DFT results

We ran DFT (PBEsol) on zinc aluminum carbide (ZnAlC) (F4̄3m) and found that its D(E_F) is 0.543 states/eV per atom and its average v_F is 7.011 10⁵ m/s. When lithium bromide (LiBr) (Fm3̄m) (with the lattice vectors of LiCl) is calculated with SCAN, the computed E_g^dir is 6.945 eV. Experiment gives unstrained LiBr (rock salt, Fm-3m) a band gap of 7.6 eV (mostly low-temperature values). When SnGeS2 (Pmn21) is calculated with DFT (LDA), the minimum optical phonon frequency ω_min at the Γ point (imaginary modes negative) is 52.57 cm⁻¹. We ran DFT (PBEsol) on ordered GaAs₀.₅Sb₀.₅ (R3m) (with the lattice vectors of Ga₂PSb) and found that its computed energy gap is 0.00 eV. In the lab, unstrained GaAs0.5Sb0.5 (alloy, F-43m) shows a band gap of 0.81 eV. When cubic Mg₂Ge (P = 1 GPa) is calculated with HSE06@PBE, the computed energy gap is 0.53 eV. When Mg2Ge (Fm-3m) at ambient pressure is measured, the band gap is 0.57 eV (0 K, indirect). We ran hybrid DFT (HSE06) on 6H-SiC (P63mc) and found that its computed E_g^dir is 4.147 eV. Experiment gives SiC (3C, F-43m) a smallest direct gap of 6.0 eV (298 K). When Li8VO6 (R-3) (+2.25% biaxial strain in the (0001) plane) is calculated with PW91 (remark: doubtful: the average over energy may be far from the value at the Fermi level itself, and can even change the other way), the DOS within ~0.4 eV of E_F is 0.241 states/eV per atom. We ran DFT (PBEsol) on BaAl4 (I4/mmm) (+1.5% biaxial strain in the (001) plane) and found that its DOS within ~0.2 eV of E_F is 0.301 states/eV per atom, its energy difference ΔE with respect to the unstrained lattice is 3.143 meV/atom and its average in-plane stress (tensile positive) is 1.371 GPa. When NbMo3S8 (Pmm2) (+3% shear strain between [100] and [001]) is calculated with r²SCAN+D3(BJ), the mean distance to the closest neighbouring atom is 2.400 angstrom, the shortest Mo–X distance (X in the first shell) is 2.397 angstrom and the first-shell Mo bond distance (max.) is 2.423 angstrom. We ran PET-OMat-S (machine-learned potential) on the Mo-Al compound MoAl₂ (P4/mmm) (biaxially strained by +1.5% in the (001) plane) and found that its cell volume per atom is 19.6 Å³ per atom. When tungsten oxide (WO₃) (Pm3̄m) is calculated with DFT (PBE), the E_form is -2.09 eV/atom. As measured, it has a formation enthalpy of -843 kJ/mol (ReO3 type). When KSrCO3F (P-6m2) (+1.5% uniaxial strain along [0001], other dimensions held) is calculated with DFT (PBEsol), the minimum optical phonon frequency ω_min at the Γ point (imaginary modes negative) is 66.86 cm⁻¹, the average electronic part of the relative permittivity is 2.358, the n_avg (long-wavelength limit, mean over directions) is 1.536 and the linear birefringence (e-ray index minus o-ray index) is -0.122. Experimentally, unstrained KSrCO3F (P-6m2) has a size of the birefringence of 0.1049 (at 1064 nm, refractive indices measured at five wavelengths). We ran DFT (r2SCAN) on ordered HfSn₀.₅Si₀.₂₅Ge₀.₂₅O₄ (P4̄m2) (under uniaxial strain of +1.6% in the [110] direction, other dimensions fixed) and found that its mean distance to the closest neighbouring atom is 1.865 angstrom, its shortest Ge–X distance (X in the first shell) is 1.762 angstrom and its first-shell Ge bond distance (max.) is 1.762 angstrom. We ran MACE-MPA-0 (machine-learned potential) on the Cs-K compound CsK₂ (P6₃/mmc) (biaxially strained by -3% in the (0001) plane) and found that its energy difference ΔE with respect to the unstrained lattice is 4.426 meV/atom and its average in-plane stress (tensile positive) is -0.265 GPa. We ran PBE+D3(BJ) on NbSSe (P-6m2) and found that its D_calc is 5.669 g/cm3, its mean distance to the closest neighbouring atom is 2.531 angstrom, its lattice parameter a is 3.361 angstrom, its lattice parameter c is 12.21 angstrom and its ⟨d⟩ from the Nb site to its 6 NNs is 2.531 angstrom. We ran DFT (PBEsol) on ordered Sn₀.₅Si₀.₅C (P4̄m2) (with the lattice vectors of TiSiC₂) and found that its mean distance to the closest neighbouring atom is 1.914 angstrom and its ⟨d⟩ from the Sn site to its 4 NNs is 2.077 angstrom. When Si₂CO₆ (C2) is calculated with GW (G0W0 from PBE), the computed E_g^dir is 9.048 eV. When the Au-Ag-Sn compound Au₃Ag₃Sn₂ (Pmm2) (with the lattice vectors of Ni₃Ag₃Sn₂) is calculated with DFT (r2SCAN), the DOS within ~0.2 eV of E_F is 0.224 states/eV per atom. When ordered Ga₀.₅Al₀.₅ (Aem2) is calculated with MACE-MPA-0 (machine-learned potential), the Hill shear modulus is 15.84 GPa, the VRH Young's modulus is 43.52 GPa, the Poisson's ratio (Hill) is 0.374, the polycrystalline longitudinal elastic wave velocity v_l is 4.399 km s⁻¹, the polycrystalline transverse sound velocity is 1.976 km s⁻¹ and the Debye characteristic temperature from elastic data is 245.3 K. When NbSiC₂ (P3m1) (biaxially strained by -1% in the (0001) plane) is calculated with PET-MAD-S 1.6 (machine-learned potential), the cell volume per atom is 12.1 Å³ per atom. We ran PET-OMAD-S+D3(BJ) (machine-learned potential) on vacancy-ordered double perovskite Rb2ZrCl6 (Fm-3m) and found that its cell volume per atom is 26.5 Å³ per atom. When Rb2ZrCl6 (Fm-3m) is measured, the volume is 29.29 Å³/atom (diffraction). When zinc-blende Si₀.₅Ge₀.₅ is calculated with PET-OMat-S (machine-learned potential), the cell volume per atom is 22.0 Å³ per atom. We ran PET-OMAD-S (machine-learned potential) on Ta3AlC2 (P63/mmc) (+2% biaxial strain in the (0001) plane) and found that its cell volume per atom is 13.4 Å³ per atom. Measurements on unstrained Ta3AlC2 (P63/mmc) find a volume of 13.32 Å³/atom (293 K, diffraction). When wurtzite InP (P63mc) is calculated with GFN1-xTB (tight binding), the cell volume per atom is 26.7 Å³ per atom. In experiments on InP (F-43m), the volume is 25.41 Å³/atom (diffraction). We ran AM05 on titanium arsenide (TiAs) (Fm3̄m) and found that its E_form is -0.87 eV/atom. As measured, TiAs (P63/mmc) has a formation enthalpy of -149.7 kJ/mol, or -0.7758 eV/atom. When Ta₂Ti₂CN (Pm) is calculated with MS2, the DOS within ~0.2 eV of E_F is 0.477 states/eV per atom. When a free-standing 2D crystal of ScBiSb₂S₆ is calculated with DFT (PBEsol), the harmonic average of the effective mass of holes over crystal directions is 0.815 m_e. When ordered Ba₀.₅Ca₀.₅TiO₃ (P4mm) is calculated with PW91 (remark: doubtful: it includes the strain energy of another functional's geometry), the E_form is -3.12 eV/atom. When LaCu2 (P6/mmm) is calculated with PET-OMat-S (machine-learned potential), the cell volume per atom is 20.7 Å³ per atom. In the lab, it shows a volume of 20.81 Å³/atom (diffraction). When Zn₃SSeTe (P3m1) (biaxially strained by +0.75% in the (0001) plane) is calculated with PBE+D3(BJ), the computed energy gap is 0.46 eV. When niobium titanium vanadium oxide (Nb₂TiVO₈) (Cm) (under uniaxial strain of -1.5% in the [010] direction) is calculated with MACE-MPA-0 (machine-learned potential), the energy difference ΔE with respect to the unstrained lattice is 1.511 meV/atom and the applied uniaxial stress (σ > 0 for tension) is -2.380 GPa. We ran DFT (PBE) on MAX-phase Ti₂AlN (biaxially strained by -3% in the (0001) plane) and found that its cell volume per atom is 12.7 Å³ per atom.